{"compound": "intermetallic Y3Ir3Al", "space_group": "Cmcm, No. 63", "method": "DFT (r2SCAN)", "compression modulus [GPa]": 125}
{"compound": "Dy3SbO6", "space_group": "I213, No. 199", "method": "hybrid DFT (HSE06)", "remark": "4f levels left out", "calculated minimum vertical gap between the valence and conduction bands [eV]": 3.47, "bandgap calculated with spin–orbit coupling (SOC) [eV]": 3.46}
{"compound": "intermetallic Fe2Pd5Pt2", "space_group": "C2/m, No. 12", "system": "(13-1) face", "method": "DFT (r2SCAN)", "E_surf [J/m2]": 1.6}
{"compound": "Cs4KTiWO3F9", "space_group": "Pm, No. 6", "method": "DFT (r2SCAN)", "calculated minimum vertical gap between the valence and conduction bands [eV]": 3.64, "bandgap calculated with spin–orbit coupling (SOC) [eV]": 3.56}
{"compound": "lead nickel oxide PbNi3O4", "space_group": "P4/nmm, No. 129", "method": "r2SCAN+U", "compression modulus [GPa]": 72}
{"compound": "ordered InSb0.25As0.75", "space_group": "Pmn21, No. 31", "system": "(210) face", "method": "DFT (r2SCAN)", "E_surf [J/m2]": 0.5}
{"compound": "ordered GaSn0.5Ge0.5Te", "space_group": "R3m, No. 160", "method": "the study of doping limits (r2SCAN+rVV10, against HSE06's band edges)", "p-type pinning energy relative to the VBM [eV]": -0.70, "n-type doping limit below the CBM [eV]": 0.36}
{"compound": "ordered Mg0.25Cd0.25Zn0.5Te0.5Se0.5", "space_group": "P21212, No. 18", "method": "DFT (r2SCAN)", "net spin moment [Bohr magnetons per atom]": 0.0}
{"compound": "ordered Sn0.1Si0.9", "space_group": "P21, No. 4", "system": "(10-2) face", "method": "DFT (r2SCAN)", "E_surf [J/m2]": 1.2}
{"compound": "Mg3CdTe4", "space_group": "Pmn21", "method": "HSE06+D3", "calculated energy band gap [eV]": 3.0, "experiment": "Mg3CdTe4 (alloy, F-43m): band gap = 2.8 eV (film)"}
{"compound": "ordered Ta0.75Nb0.25As", "space_group": "Pmm2, No. 25", "method": "DFT (r2SCAN)", "compression modulus [GPa]": 184}
{"compound": "manganese aluminum silicide MnAlSi", "space_group": "Fdd2, No. 43", "method": "DFT (r2SCAN)", "heat of formation [eV per atom]": -0.2}
{"compound": "MnNi2Pt3", "space_group": "Pmmm", "system": "(100) surface", "method": "DFT (r2SCAN)", "E_surf [J/m2]": 2.1}
{"compound": "KCu2Si2", "space_group": "I4/mmm", "method": "DFT (r2SCAN)", "net spin moment [Bohr magnetons per atom]": 0.0}
{"compound": "cesium vanadium oxide Cs3VO4", "space_group": "Pnma, No. 62", "method": "DFT (r2SCAN)", "calculated minimum vertical gap between the valence and conduction bands [eV]": 4.35}
{"compound": "copper scandium gallium oxide CuSc2GaO5", "space_group": "P-6m2, No. 187", "method": "DFT (r2SCAN)", "ρ_calc [g/cc]": 4.73, "energy relative to competing phases [meV atom⁻¹]": 22, "cohesive energy (E_coh) [eV per atom]": 5.99}